First-principles data

Compound & Space group & Functional & Remark & Result & measured \\
\hline
AuInGeS3 & Cmcm & DFT-HSE06 & - & computed smallest direct gap 1.30 eV; computed E$_{gap}$ with SO coupling 1.23 eV; computed min. direct gap (incl. SOC) 1.26 eV & - \\
CsGd2CuSe3S & Cmcm & r2SCAN+rVV10 & - & computed smallest direct gap 1.25 eV & - \\
K6Tl2Sb3 & C2/c & DFT-HSE06 & - & computed smallest direct gap 0.59 eV; computed E$_{gap}$ with SO coupling 0.47 eV; computed min. direct gap (incl. SOC) 0.55 eV & - \\
C13H14Cl2CoN2 & Imm2 & DFT-HSE06 & - & computed smallest direct gap 3.69 eV & - \\
CsIr(SO$_{4}$)$_{2}$ & C2/m & DFT-HSE06 & - & computed smallest direct gap 3.68 eV; computed E$_{gap}$ with SO coupling 3.66 eV; computed min. direct gap (incl. SOC) 3.68 eV & - \\
Y$_{2}$GeWO$_{8}$ & I-4 & DFT-HSE06 & - & computed smallest direct gap 4.83 eV; computed E$_{gap}$ with SO coupling 4.57 eV; computed min. direct gap (incl. SOC) 4.80 eV & - \\
wurtzite MgSe & P63mc & GW (G0W0@r2SCAN) & - & computed smallest direct gap 4.62 eV; VBM quasiparticle weight Z 0.79; Z factor at the conduction band edge 0.83; computed E$_{gap}$ with SO coupling 4.52 eV; computed min. direct gap (incl. SOC) 4.52 eV & MgSe (zinc blende, F-43m): band gap 4.05 eV (300 K); MgSe (zincblende, F-43m): band gap 4.0 eV \\
BiCrSbO$_{6}$ & P4$_{2}$nm & DFT-HSE06 & - & computed smallest direct gap 0.96 eV; computed E$_{gap}$ with SO coupling 0.82 eV & - \\
Tl$_{2}$NbOCl$_{5}$ & I4mm & DFT-HSE06 & - & computed smallest direct gap 3.17 eV; computed E$_{gap}$ with SO coupling 2.97 eV; computed min. direct gap (incl. SOC) 3.14 eV & - \\
SnHfK$_2$Te$_4$ & P2/m, monoclinic & DFT-HSE06 & - & computed smallest direct gap 0.49 eV; computed E$_{gap}$ with SO coupling 0.31 eV; computed min. direct gap (incl. SOC) 0.43 eV & - \\
CsSb$_{2}$S$_{4}$ & P-1 & GW (G0W0@r2SCAN) & - & computed smallest direct gap 2.54 eV; VBM quasiparticle weight Z 0.75; Z factor at the conduction band edge 0.78; computed E$_{gap}$ with SO coupling 2.12 eV; computed min. direct gap (incl. SOC) 2.52 eV & optical gap 2.05 eV (at an unstated temperature) \\
NdIrH$_{6}$ & R-3m & DFT-HSE06 & 4f levels left out & computed smallest direct gap 3.94 eV; computed E$_{gap}$ with SO coupling 2.81 eV; computed min. direct gap (incl. SOC) 3.69 eV & - \\
monoclinic Li$_{3}$Sc$_{2}$(PO$_{4}$)$_{3}$ & - & DFT-HSE06 & - & computed smallest direct gap 7.01 eV; computed E$_{gap}$ with SO coupling 6.98 eV & - \\
EuHfS$_{3}$ & Pnma & DFT-r2SCAN & - & computed smallest direct gap 0.15 eV; computed E$_{gap}$ with SO coupling 0.00 eV & - \\
C$_{14}$H$_{8}$ClCrHgNO$_{3}$ & P2$_{1}$ & DFT-HSE06 & - & computed smallest direct gap 3.32 eV; computed E$_{gap}$ with SO coupling 3.27 eV; computed min. direct gap (incl. SOC) 3.31 eV & - \\
NaHgAlCl$_{4}$ & P2$_{1}$/m & r2SCAN+rVV10 & - & computed smallest direct gap 3.85 eV; computed E$_{gap}$ with SO coupling 3.81 eV & - \\
Na$_{2}$GeBr$_{4}$ & Pbam & DFT-HSE06 & - & computed smallest direct gap 3.70 eV; computed E$_{gap}$ with SO coupling 3.40 eV & - \\
LiBaMoN3 & Cmcm & DFT-r2SCAN & - & computed smallest direct gap 1.08 eV & - \\
SnHfNa$_2$Te$_4$ & P2/m, monoclinic & DFT-HSE06 & - & computed smallest direct gap 0.41 eV; computed E$_{gap}$ with SO coupling 0.21 eV; computed min. direct gap (incl. SOC) 0.37 eV & - \\
Cs2NpBr2Cl4 & I4/mmm & r2SCAN+U & - & computed smallest direct gap 2.48 eV; computed E$_{gap}$ with SO coupling 2.26 eV & - \\
SrCo$_{3}$(CO$_{3}$)$_{4}$ & R3 & DFT-HSE06 & - & computed smallest direct gap 4.68 eV & - \\
Cs$_{3}$LaY$_{2}$Se$_{6}$ & C2/m & DFT-HSE06 & - & computed smallest direct gap 3.08 eV; computed E$_{gap}$ with SO coupling 2.58 eV; computed min. direct gap (incl. SOC) 3.04 eV & - \\
TlBa$_{2}$BiO$_{6}$ & C2/m & DFT-HSE06 & - & computed smallest direct gap 0.54 eV; computed E$_{gap}$ with SO coupling 0.52 eV; computed min. direct gap (incl. SOC) 0.52 eV & - \\
Ac$_{4}$PdO$_{7}$ & C2/m & DFT-HSE06 & - & computed smallest direct gap 2.24 eV; computed E$_{gap}$ with SO coupling 1.90 eV; computed min. direct gap (incl. SOC) 2.18 eV & - \\
BiCu$_{2}$O$_{2}$(PO$_{4}$) & Pnma & r2SCAN+U & - & computed smallest direct gap 2.11 eV; computed E$_{gap}$ with SO coupling 2.03 eV & - \\
Rb6ZnBr8 & R-3 & DFT-HSE06 & - & computed smallest direct gap 4.71 eV; computed E$_{gap}$ with SO coupling 4.53 eV; computed min. direct gap (incl. SOC) 4.53 eV & - \\
Ca$_{2}$PbBr$_{6}$ & C2/m & DFT-HSE06 & - & computed smallest direct gap 4.35 eV; computed E$_{gap}$ with SO coupling 3.67 eV; computed min. direct gap (incl. SOC) 3.71 eV & - \\
TlSn$_{2}$(PO$_{4}$)$_{3}$ & R-3c & DFT-HSE06 & - & computed smallest direct gap 5.05 eV; computed E$_{gap}$ with SO coupling 5.03 eV; computed min. direct gap (incl. SOC) 5.05 eV & - \\
Cs$_{4}$LiPu$_{3}$O$_{12}$ & Fmm2 & DFT-r2SCAN & - & computed smallest direct gap 0.89 eV; computed E$_{gap}$ with SO coupling 0.28 eV & - \\
Ca$_{2}$MnSb$_{2}$ & Cmc2$_{1}$ & DFT-HSE06 & - & computed smallest direct gap 1.39 eV; computed E$_{gap}$ with SO coupling 0.99 eV & - \\
C$_{5}$H$_{7}$N$_{11}$O$_{6}$ & P-1 & DFT-HSE06 & - & computed smallest direct gap 2.97 eV; computed E$_{gap}$ with SO coupling 2.94 eV & - \\
In2VBr5 & Fmm2 & r2SCAN+U+rVV10 & - & computed smallest direct gap 1.27 eV & - \\